Calculated properties

Crystal & Symmetry & Case & Functional & Remark & Conduction band minimum below the vacuum level [eV] & experiment \\
\hline
AlN & F-43m & (110) surface, 15.5 Å film & DFT-r2SCAN & - & 2.52 & AlN (P63mc): electron affinity 1.9 eV \\
carbon dioxide (CO2) & - & film with its surfaces parallel to the (0001) planes, about 8 Å thick & PBE+D3(BJ) & - & 3.41 & - \\
rutile SnO2 & P42/mnm & (100) surface, 11.9 Å film & DFT-PBEsol & - & 6.53 & SnO2 (P42/mnm): electron affinity 4.3 eV \\
LiCuBr2 & No. 115 & nanosheet, 2 layers & PBE+D3(BJ)+SOC & - & 3.30 & - \\
TiSi3C4 & No. 156 & (11-20) slab, 6.3 Å film & DFT-PBEsol & - & 4.03 & - \\
ordered InSe0.5S0.5 & No. 186 & nanosheet, 3 layers & DFT (LDA) & doubtful & 5.37 & - \\
Y2OTe2 & No. 187 & (11-20) slab, 8.0 Å film & HSE06@PBE & - & 2.90 & - \\
α-tin selenide & No. 62 & nanosheet, 3 layers & DFT (LDA) & - & 3.95 & SnSe (orthorhombic (GeS-type, Pnma)): electron affinity 4.03 eV ((100) face, photoemission plus optical absorption) \\
rock-salt potassium chloride & - & (001) slab, 12.4 Å film & DFT (LDA) & - & 1.40 & KCl (Fm-3m): electron affinity 0.413 eV \\
ordered PbSe0.25S0.75 & - & nanosheet & DFT-r2SCAN & - & 2.63 & - \\
lead(II) oxide (PbO) & No. 129 & nanosheet, 4 layers & rVV10 & - & 2.95 & - \\
sodium yttrium fluoride (NaYF4) & No. 166 & (11-20) slab, 3.9 Å film & DFT-PBEsol & - & 1.70 & - \\